Computed values

RbGeI₃ (space group Pm-3m) was studied in HSE06@PBE, where its calculated band gap equals 1.13 eV.

Within MACE-MPA-0 (machine-learned potential), Li₂PbNAs (space group P4/mmm) (remark: without LO-TO splitting) is found to have a highest Γ-point phonon frequency of 491 cm^-1.

Within MACE-MPA-0+D3(BJ) (machine-learned potential), CdI2-type SnSe₂ (+2% biaxial strain in the (0001) plane) is found to have a strain energy per atom of 7.052 meV/atom and a mean biaxial stress (tension positive) of 2.111 GPa.

Within PBE, Ni₃CuAl₄ (space group R-3m) (+1% biaxial strain in the (0001) plane) is found to have a DOS within ~0.2 eV of EF of 0.342 states/eV per atom.

YNbO4 (space group P-4m2) (at 4 GPa) was studied in PBEsol, where its V/N equals 11.0 Å³/atom. Experiment gives YNbO4 (C2/c) at ambient pressure a volume of 12.22 Å³/atom (diffraction).

Within rev-vdW-DF2, Pb4SSe3 (space group P4/mmm) is found to have a calculated Eg (direct) of 0.301 eV.

ScVSe₂Te₂ (space group P-6m2) (+2% biaxial strain in the (0001) plane, other dimensions held) was studied in PBE+D3(BJ), where its calculated band gap equals 0.00 eV.

Within r2SCAN, Ti₃Mo₃Al₂C₄ (space group P3m1) (at 2.5 GPa) is found to have a DOS within ~0.4 eV of EF of 0.401 states/eV per atom.

Ga2NSb (space group P3m1) was studied in revPBE+D3(BJ), where its DOS within ~0.2 eV of EF equals 0.347 states/eV per atom.

Ge₂Sb₄SeTe₇ (space group Cm) (-1.6% uniaxial strain along [010]) was studied in r2SCAN+rVV10, where its V/N equals 30.4 Å³/atom.

PbF₂ (space group P4₁2₁2) was studied in PET-OMAD-S (machine-learned potential), where its V/N equals 17.9 Å³/atom. In the lab, PbF2 (Fm-3m) shows a volume of 17.38 Å³/atom (diffraction).

Mn₂CoNi (space group Pmmm) (+2% biaxial strain in the (001) plane) was studied in PBEsol, where its unit-cell parameter a equals 2.506 angstrom, its unit-cell edge length b equals 3.594 angstrom, its unit-cell parameter c equals 4.867 angstrom, its mass per unit volume equals 8.617 g cm⁻³, its average nearest-neighbor distance equals 2.418 angstrom and its minimum first-shell coordination distance d_min of Mn equals 2.403 angstrom.

Within mBJ, MgCd2Zn2S5 (space group R3m) (at 4 GPa) is found to have a calculated band gap of 3.14 eV.

HfTi₃Si₄ (space group Pmmm) (+1% biaxial strain in the (010) plane) was studied in PET-MAD-S 1.6 (machine-learned potential), where its V/N equals 15.3 Å³/atom.

A sheet of ZnSe was studied in PW91, where its calculated Eg (direct) equals 1.165 eV.

SbSBr (space group Pnma) (+1.5% biaxial strain in the (001) plane) was studied in HSE06@PBE, where its calculated band gap equals 2.25 eV. In experiments on unstrained SbSBr (Pnma), the band gap is 2.22 eV.

Within GLLB-SC, SrGe₆N₈ (space group Imm2) (on the lattice of SrSi6N8) is found to have a hole eff. mass (directional harmonic avg.) of 1.367 mₑ.

Si₈C₇Ge (space group Pm) (+1% biaxial strain in the (001) plane, other dimensions held) was studied in PET-OMAD-S (machine-learned potential), where its strain energy per atom equals 3.410 meV/atom and its mean biaxial stress (tension positive) equals 4.630 GPa.

Within PBEsol, YSc2InN4 (space group R3m) (-3.6% biaxial strain in the (0001) plane) is found to have a V/N of 11.7 Å³/atom.

Within PBEsol, Ta3SbN4O4 (space group Cm) is found to have an E_f of -1.59 eV atom⁻¹.

Within PBE, Li₂VTe₂ (space group P-4m2) is found to have a DOS within ~0.2 eV of EF of 0.494 states/eV per atom, a DOS spin polarization near EF of 99.99 % and a highest spin moment of any atom of 2.567 μ_B.

HfTiO₄ (space group P2₁) (-0.5% uniaxial strain along [100]) was studied in PBE (remark: doubtful), where its electron effective mass equals 2.22 mₑ.

Within PBEsol, MoWN₂ (space group P-6m2) (+1.6% biaxial strain in the (10-10) plane) is found to have a V/N of 10.2 Å³/atom.

Within PBEsol, PdNi6Al (space group P4/mmm) (-1.6% biaxial strain in the (001) plane) is found to have a V/N of 11.1 Å³/atom.

Within PET-OMat-S+D3(BJ) (machine-learned potential), CuAlCl₄ (space group P2/m) (-1.2% uniaxial strain along [100]) is found to have a V/N of 20.3 Å³/atom. Experiment gives unstrained CuAlCl4 (Pna21) a volume of 25.06 Å³/atom (293 K, diffraction).

α-TeO₂ was studied in PBEsol, where its total energy with respect to the P41212 structure equals 0.01 meV/atom.

Within GLLB-SC, beta-P₄S₅ (at 3 GPa) is found to have a calculated band gap of 3.31 eV.

Within PBE, SnCSi₆ (space group R3m) (+1.5% biaxial strain in the (0001) plane) is found to have a strain energy per atom of 5.362 meV/atom and a mean biaxial stress (tension positive) of 2.984 GPa.

Within GW (G₀W₀@PBE), rock-salt NaBr is found to have a calculated band gap of 6.77 eV. When NaBr (Fm-3m) is measured, the band gap is 7.5 eV (NaCl structure, approximate value).

Within PBE+D3(BJ), Al4TeSe2S (space group P3m1) is found to have a hole eff. mass (directional harmonic avg.) of 0.310 mₑ, a VRH shear modulus G of 18.22 GPa, an E_Hill of 45.54 GPa, a C11 of 90.17 GPa and a C12 of 23.66 GPa.

Within r2SCAN, HfTa2C2Si (space group P-3m1) (at 10 GPa) is found to have a V/N of 12.9 Å³/atom.

InP was studied in PET-OMAD-S (machine-learned potential), where its V/N equals 25.4 Å³/atom. In the lab, it shows a volume of 25.41 Å³/atom (diffraction).